In experiments on YAsO4 (I41/amd), the volume is 12.40 Å³/atom (diffraction). r²SCAN predicts that scheelite-type YAsO4 (I41/a) has a volume of 11.7 Å³ per atom.